3R-CuCrO2; PBE; formation energy: -1.4 eV per atom; vs measured: formation enthalpy = -670.8 kJ/mol, or -1.738 eV/atom (delafossite 3R, powder, 298 K, third-law analysis of literature emf data with measured heat capacity)